Computed values

La₂Cu₂GeSn (P6̄m2) by DFT (PBEsol) (remark: doubtful: the average over energy may be far from the value at the Fermi level itself, and can even change the other way) → density of electronic states g(E) within roughly 0.2 eV on either side of the Fermi level 0.400 states/eV per atom
MoV₂ (Fd3̄m) by DFT (r2SCAN) → volume 14.2 Å³/atom
YLu3Zr2P6 (Amm2), +1.5% biaxial strain in the (010) plane by SOGGA → density of electronic states g(E) within roughly 0.4 eV on either side of the Fermi level 0.276 states/eV per atom
BaCaAgBi (F4̄3m) by GW (G0W0@HSE06) → calculated energy gap 0.38 eV
sodium cobalt oxide (P4/nmm) by hybrid DFT (HSE06) (remark: not the ground state) → magnetic moment per atom 1.00 μB per atom
GaBiCl₆ (P312) by rVV10 → frequency of the lowest Γ-point optical mode (negative values denote imaginary frequencies) 16.97 1/cm
InGaAl3N5 (R3m) by DFT (r2SCAN) (remark: without LO-TO splitting) → top zone-centre optical mode 852 1/cm
YAlGe (P6̄m2) by DFT (PBEsol) → volume 20.1 Å³/atom [measured: YAlGe (Cmcm): volume = 20.31 Å³/atom (diffraction)]
MnBeGeSiAs4 (I-4) by HSE03 → volume 21.4 Å³/atom
ZrTa₂C₃ (Immm) by SevenNet-0 (machine-learned potential) (remark: without LO-TO splitting) → top zone-centre optical mode 584 1/cm
Hf₃Se₂ (I4/mmm), uniaxially strained by +0.5% along [110] by rVV10 (remark: without LO-TO splitting) → top zone-centre optical mode 185 1/cm
Ca₂Co₂BSi (Immm) by hybrid DFT (HSE06) → frequency of the lowest Γ-point optical mode (negative values denote imaginary frequencies) 94.86 1/cm
LaAuS3 (P21/m) by SevenNet-l3i5+D3(BJ) (machine-learned potential) → incompressibility 55 GPa
HfNb₃Sn₂ (Amm2) by DFT (PBEsol) (remark: doubtful: it relaxed to a cell whose proportions differ from the given one's by over 8%) → ΔEf -0.23 eV/atom
KRbI2O6 (Pm) by BLYP → volume 20.8 Å³/atom
Ta₂NbRu (P4/mmm), (100) biaxial strain, ε = -1.5% by SCAN → volume 16.2 Å³/atom
MgZnCdSe₃ (P1) by DFT (LDA) → electron band mass 0.10 m_0
TaPd₂Cu (I4/mmm) by DFT (PBEsol) → density of electronic states g(E) within roughly 0.2 eV on either side of the Fermi level 0.504 states/eV per atom, mean Fermi velocity ⟨vF⟩ 2.810 10⁵ m/s, Hill shear modulus 80.90 GPa, polycrystalline Young's modulus (Hill) 216.8 GPa, stiffness matrix element C11 274.9 GPa, stiffness matrix element C12 218.0 GPa
In₅N₄P (R3m), at 10 GPa by DFT (PBEsol) (remark: without LO-TO splitting) → top zone-centre optical mode 607 1/cm
AlTlBi₂ (I4̄2d) by DFT (r2SCAN) → calculated density 7.402 g/cm³, mean nearest-neighbour (NN) spacing 2.820 Å, length of lattice vector a 6.640 Å, lattice constant c 13.21 Å, mean bond length between the Al site and its 4 nearest neighbours 2.766 Å
BaSrAg₂P₂ (P3̄m1), (0001) biaxial strain, ε = -2.4% by DFT (PBEsol) → strain energy Es 13.23 meV atom⁻¹, half-trace of the in-plane stress tensor (compression negative) -3.525 GPa
K₂TlInCl₈ (I4̄), at 1 GPa by hybrid DFT (HSE06) → calculated energy gap 3.98 eV
In₂Ga₂AlAs₂P₃ (Cm) by DFT (PBEsol) → reciprocal of the direction-averaged inverse hole effective mass 0.154 m_0, Hill shear modulus 38.88 GPa, polycrystalline Young's modulus (Hill) 98.73 GPa, ω_max(Γ) of the simulation cell 419.0 1/cm, formation energy referenced to the Imm2 phases of In₂Ga₂AlP₅ and In₂Ga₂AlAs₅ 3.023 meV atom⁻¹, polycrystalline Poisson's ratio ν (Hill average) 0.270
γ′-tetracobalt nitride, (001) biaxial strain, ε = +2.4% by DFT (PBEsol) → volume 10.2 Å³/atom
LaHf₂Hg₃In₆ (C2/m) by AM05 → density of electronic states g(E) within roughly 0.4 eV on either side of the Fermi level 0.435 states/eV per atom
TaNiGe₂ (P4/mmm) by HISS (remark: doubtful: the cell is unstable against strain in DFT) → stiffness matrix element C11 115.7 GPa, stiffness matrix element C12 257.0 GPa, stiffness matrix element C13 162.7 GPa, stiffness matrix element C33 240.2 GPa, stiffness matrix element C44 22.46 GPa
La₂Cl₃I₃ (P6̄) by PET-MAD-S 1.6 (machine-learned potential) → volume 32.3 Å³/atom
VNb₂Pt (P4₂/mmc) by hybrid DFT (HSE06) (remark: doubtful: it includes the strain energy of another functional's geometry) → ΔEf -0.51 eV/atom
Fe2Co2PtNi (P4/mmm) by hybrid DFT (HSE06) (remark: without LO-TO splitting) → top zone-centre optical mode 285 1/cm
Sc4BiSb3Te4 (I4mm), on the lattice of Sc4BiSb3Se4 by DFT (r2SCAN) → calculated energy gap 0.00 eV
Ga₄Al₂PSb₅ (P3m1) by hybrid DFT (HSE06) (remark: doubtful: it includes the strain energy of another functional's geometry) → ΔEf -0.27 eV/atom
Zr₄Rh₄Bi₃Sb (P4̄3m) by optB88-vdW → reciprocal of the direction-averaged inverse hole effective mass 0.375 m_0, formation energy referenced to the F4̄3m phases of ZrRhSb and ZrRhBi 1.628 meV atom⁻¹